Formula & Symmetry & Case & Theory & Result & lab value \\
\hline
RbGeO & I4/mmm & at 3 GPa & HSE & computed VBM–CBM gap 0.00 eV & - \\
MgVF$_{6}$ & I4/mmm & - & LDA & magnetization M 0.12 Bohr magnetons per atom & - \\
Ni2CuAuS8 & C2/m & - & r²SCAN+rVV10 & ρ 5.056 g/cm3; average nearest-neighbor distance 2.189 Å; cell parameter a 9.020 Å; lattice parameter b 6.905 Å; c 7.955 Å; angle between the a and c axes of the conventional cell 122.8 deg & - \\
AgAlSiO$_{4}$ & I$\bar{4}$ & - & SevenNet-0+D3(BJ) (machine-learned potential) & bulk modulus 77 GPa & - \\
CoPt$_{3}$ & P4/nmm & - & GGA-PBEsol & heat of formation -0.01 eV per atom & - \\
BaFePdP2 & F222 & - & r²SCAN & DOS near E$_{F}$ (about ±0.4 eV) 0.505 states/eV per atom; arithmetic mean of the Voigt and Reuss shear moduli 37.55 GPa; VRH Young's modulus 95.89 GPa; maximum zone-centre vibrational frequency of the computational cell 353.7 1/cm; maximum atom-resolved spin moment 2.710 μ_B; Poisson's ratio (Voigt–Reuss–Hill average) 0.277 & - \\
Cu3AsS4 & P-43m & - & GGA-PBEsol & V/N 17.9 Å^3/atom & Cu3AsS4 (Pmn21): volume = 18.27 Å³/atom (diffraction) \\
BaCaCuZn₄Ge₃ & P4̄m2, #115 & ε_biax = -1.5% in the (001) plane & PET-OMat-S (machine-learned potential) & V/N 20.2 Å^3/atom & - \\
Mg$_{2}$CdSnSe$_{4}$ & C2 & - & GGA-PBEsol & V/N 22.5 Å^3/atom & - \\
TaTiCo$_{2}$ & P4/mmm & uniaxial [001] strain of -4.5%, laterally clamped & HLE17 & DOS near E$_{F}$ (about ±0.2 eV) 1.274 states/eV per atom; average band velocity magnitude at E$_{F}$ 3.303 10⁵ m/s & - \\
MoReS2Te2 & Cm & +2.4% shear strain between [001] and [010] & HSE03 & computed VBM–CBM gap 0.00 eV & - \\
NiCd8 & I4/mmm & - & SG4 & DOS near E$_{F}$ (about ±0.2 eV) 0.387 states/eV per atom & - \\
LaBaO$_{2}$Br & I4mm & - & GGA-PBEsol & conduction-band effective mass 0.48 m_0 & - \\
InGeS$_{3}$ & C2/m & - & GW (G0W0 from HSE06) & computed VBM–CBM gap 2.04 eV & - \\
hexagonal La$_{2}$O$_{2}$S & P$\bar{3}$m1 & +4.5% isotropic strain within the (0001) plane & r²SCAN & cell parameter a 4.237 Å; c 6.689 Å; ρ 5.460 g/cm3; average nearest-neighbor distance 2.472 Å; minimum first-shell distance around O 2.319 Å; longest O bond length in the first coordination shell 2.521 Å & unstrained La2O2S (P-3m1): density = 5730 kg/m³, or 5.73 g/cm³; unstrained La2O2S (hexagonal, P-3m1): a = 4.051, c = 6.943 Å \\
CoWAs$_{2}$ & P6$_{3}$/mmc & - & GGA-PBEsol & computed VBM–CBM gap 0.00 eV & - \\